Simulation summary

Task: estimate the r2SCAN+rVV10 result for Be3PdTe4 (P-4m2).
Answer: formation energy -0.40 eV per atom

Q: What does HSE give for PbHfO₃ (I4/m)?
A: The calculated smallest direct band-gap energy Eg,dir is 3.42 eV.
In experiments on PbHfO3 (perovskite, Pbam), the band gap is 3.4 eV (optical measurement).

Q: What does r²SCAN give for Mg₂InB₂ (P6₃/mmc) (spin-orbit: if heavy)?
A: The phonon-limited electrical resistivity at 300 K in the lowest-resistivity direction is 8.35 micro-ohm cm, the maximum-to-minimum directional resistivity ratio is 2.93, the ρph(77 K) from Ziman's formula (r2SCAN, with any SOC correction) is 1.84 micro-ohm cm, the temperature coefficient of the phonon-limited resistivity at 300 K (r2SCAN, with any spin-orbit correction) is 0.389 % per K, the electron Drude lifetime τD at T = 300 K from r2SCAN, with spin–orbit correction if any is 12.9 fs and the plasma frequency ωp (r²SCAN, with any spin-orbit correction) is 5.96 eV.

Q: What does r²SCAN give for a (201) slab of laurite (RuS₂)?
A: The γ_surf is 1.65 J/m².

Q: What does r²SCAN give for Zn₂VN₃ (Imm2)?
A: The volume per atom is 11.4 A^3/atom.

Q: What does r2SCAN+rVV10 give for W₃TeSe₄S (Cm)?
A: The calculated energy gap is 1.10 eV.

Task: estimate the r2SCAN+U result for KCuO2 (Pmmm).
Answer: B0 63 GPa

Q: What does r²SCAN give for Mn3Ta2O8 (I41/a)?
A: The formation energy is -2.58 eV per atom.

Q: What does phonons at Γ and the response to a field (r2SCAN) give for RbBaYWO₆ (P4₂/mmc)?
A: The static relative permittivity supplied to AMSET is 35.5 and the effective polar optical phonon energy is 67 meV.

Task: estimate the r²SCAN result for CsTaO₃ (P4mm).
Answer: maximum thickness-extensional electromechanical coupling k_t² 1.8 %, largest d33 over all crystal orientations 7.7 pC/N, largest e33 over all crystal orientations 0.39 C/m2, maximum e31,f 0.40 C/m2, maximum piezoelectric voltage constant g33 103.5 mV m/N and maximum energy harvesting figure of merit e31,f²/ε 1.8 GPa

Task: estimate the r2SCAN+rVV10 result for a LiGa₃SnP₄(112̄0) slab (R3m).
Answer: valence band maximum below the vacuum level 5.07 eV

Task: estimate the r²SCAN result for NiBeSi (P4/nmm).
Answer: volume per atom 11.8 A^3/atom

Q: What does Meep, on r2SCAN with the gap of HSE06 give for PtPHSe (Pc)?
A: The WGP extinction ratio at 248 nm is 42.8 dB and the transmission of the wire grid at 248 nm is 40 %.

Q: What does r2SCAN+rVV10 give for Cs₂Ag₃GaTe₄ (Ibam)?
A: The net magnetization is 0.00 μ_B/atom.

Q: What does r2SCAN+U give for TiWO₅ (Cm)?
A: The net magnetization is 0.00 μ_B/atom.

Q: What does r²SCAN give for Lu₂IBr₅ (F222)?
A: The formation energy is -1.98 eV per atom.